First-principles data

With HSE06, we obtain for KCo$_{2}$Se$_{2}$ in I4/mmm (remark: doubtful: it relaxed to a cell whose proportions differ from the given one's by over 8%) a DOS within ~0.4 eV of E$_{F}$ of 0.146 states/eV per atom, a spin polarization ratio near the Fermi energy of -99.86 % and a largest single-site spin moment (m$_{max}$) of 2.350 μB. As measured, it has an ordered moment of 0.6 μB (for Co, powder neutron diffraction).
Calculations on neutral interstitial Br in Rb$_{4}$AuBr$_{3}$ in Cmmm (cell size N$_{atoms}$ = 32) with AM05 yield a total magnetic moment per cell of 1 μB and a largest single-site spin moment (m$_{max}$) of 0.391 μB.
With r2SCAN+SOC, we obtain for the Hf$_{2}$Ti$_{3}$CN$_{4}$ (110) surface in I4mm (film thickness 6.5 Å) a vacuum work function of 2.61 eV.
Calculations on the Ti$_{4}$Ru$_{5}$Ge (101) surface in P4/mmm (film thickness 9.0 Å) with HSE06 yield a vacuum work function of 3.56 eV.
Calculations on TaSn2Se6 in C2/m with r2SCAN yield a DOS within ~0.2 eV of E$_{F}$ of 0.195 states/eV per atom.
Calculations on a neutral Ga vacancy (5-fold site) in LaIrPdGa2 in P4/nmm (30-atom cell, from the pure elements) with PBEsol yield a ΔE$_{f}$ of 2.16 eV.
Calculations on the BaInSb (100) surface in Pnma (film thickness 8.2 Å) with LDA (remark: doubtful: it includes the strain energy of another functional's geometry) yield a surface energy σ of 0.74 J/m².
Calculations on the TiAl$_{2}$ (010) surface in Pmmn (film thickness 9.4 Å) with r2SCAN+rVV10 yield a DOS within ~0.2 eV of E$_{F}$ of 0.753 states/eV per atom.
With r2SCAN+D3(BJ)-ATM, we obtain for Ti incorporated on the Mo sublattice in tetragonal SrMoO$_{4}$ (1 in every 4 substituted) a substitution energy of 2.30 eV.
Calculations on a neutral Zr vacancy (next to 3 Mg and 9 Zr) in Mg$_{3}$Zr$_{4}$ in P6$_{3}$/m (supercell size: 28 atoms, chemical potential limit: Zr-rich) with HSE06 (remark: doubtful: it includes the strain energy of another functional's geometry) yield a ΔE$_{f}$ of 2.66 eV.
With PBEsol, we obtain for a film, in (001) orientation, of KHgSe (ca. 7 Å thick, in the ordered crystal's own setting, outermost K sites occupied by Tl) an ionization potential of 4.29 eV.
With HSE06, we obtain for K$_{3}$BP$_{2}$ in C2/c a shortest interatomic distance of 1.769 Å.
Calculations on Cd incorporated on the Bi sublattice (site 2 of 2) in GeBi$_{4}$Te$_{7}$ in P$\bar{3}$m1 (1 in every 12 substituted) with OFR2 (remark: doubtful: it includes the strain energy of another functional's geometry) yield a substitution energy of 0.38 eV.
Calculations on the ordered In$_{0.2}$Al$_{0.8}$Sb (100) surface in I$\bar{4}$ (film thickness 9.8 Å) with PBEsol yield an ionization potential of 4.73 eV.
Calculations on the ordered Mg$_{0.5}$Cd$_{0.5}$S$_{0.5}$Se$_{0.5}$ (110) surface in P4/mmm (film thickness 8.2 Å) with HSE06 yield a surface energy σ of 0.27 J/m².
Calculations on Sc$_{4}$CN in C2/m with HSE06 (remark: doubtful: it includes the strain energy of another functional's geometry) yield a formation enthalpy of -1.02 eV per atom.
Calculations on the ZnP$_{2}$ (100) surface in Pna2$_{1}$ (film thickness 9.2 Å) with HISS yield a CBM depth below vacuum of 3.25 eV.
With SevenNet-0 (machine-learned potential), we obtain for the Ru$_{4}$Ni (001) surface in Immm (film thickness 6.5 Å) a surface energy σ of 3.11 J/m².
Calculations on BaPb3SeS3 in I4/mmm with vdW-DF2 (remark: doubtful: it includes the strain energy of another functional's geometry) yield a formation enthalpy of -1.09 eV per atom.
Calculations on ZnWSe$_{4}$ in Pnc2 with PET-OMat-S (machine-learned potential) yield a formation enthalpy of -0.18 eV per atom.
With MS-PBEl, we obtain for Lu incorporated on the Mn sublattice in L21 MnFe$_{2}$Si (1 in every 8 substituted) (remark: doubtful: it includes the strain energy of another functional's geometry) a substitution energy of 0.28 eV.
With r2SCAN, we obtain for the YSc$_{2}$PtGa$_{3}$Ge$_{2}$ (010) surface in Amm2 (film thickness 17.8 Å) a vacuum work function of 3.39 eV.
With r2SCAN-L, we obtain for BaPd$_{2}$Ga in Pmmn a DOS within ~0.2 eV of E$_{F}$ of 0.372 states/eV per atom.
Calculations on PtCu4 in I4/m with optB88-vdW yield a DOS within ~0.2 eV of E$_{F}$ of 0.314 states/eV per atom.
Calculations on Pd substituting for Ti (11-fold site) in Ti in P6/mmm (1 in 36) with PBEsol yield a substitution energy of -0.62 eV.
With HISS, we obtain for Ag incorporated on the In sublattice in MgAuIn in F$\bar{4}$3m (1 in every 16 substituted) a DOS within ~0.4 eV of E$_{F}$ of 0.371 states/eV per atom.
With SevenNet-0 (machine-learned potential), we obtain for vanadium incorporated on the Pd sublattice in PdSe$_{2}$ in Pa$\bar{3}$ (1 in every 8 substituted) a substitution energy of -0.88 eV.
Calculations on a neutral O vacancy in NaRa$_{2}$O$_{6}$At in Fm$\bar{3}$m (cell size N$_{atoms}$ = 30) with HSE06 yield a calculated energy gap between occupied and unoccupied states of 1.223 eV.
With PBEsol, we obtain for the YSc$_{2}$Pd$_{3}$ (101) surface in P4/mmm (film thickness 9.4 Å) a surface energy σ of 1.60 J/m².
Calculations on the NbRu$_{5}$ (100) surface in Cmmm (film thickness 5.7 Å) with PBEsol yield a vacuum work function of 4.81 eV.
Calculations on neutral Ge on the Nb site (6-fold site) in Nb$_{3}$Ge$_{2}$ in P4/mbm (cell size N$_{atoms}$ = 30) with WC yield a DOS within ~0.4 eV of E$_{F}$ of 0.535 states/eV per atom.
Calculations on Ga$_{2}$AlN$_{3}$ in C222$_{1}$ with HSE06 yield a calculated largest E$_{g}$ near the Fermi energy of 3.809 eV and a calculated energy gap between occupied and unoccupied states of 3.809 eV. When Ga2AlN3 (alloy, P63mc) is measured, the band gap is 4.09 eV (film, photoluminescence peak).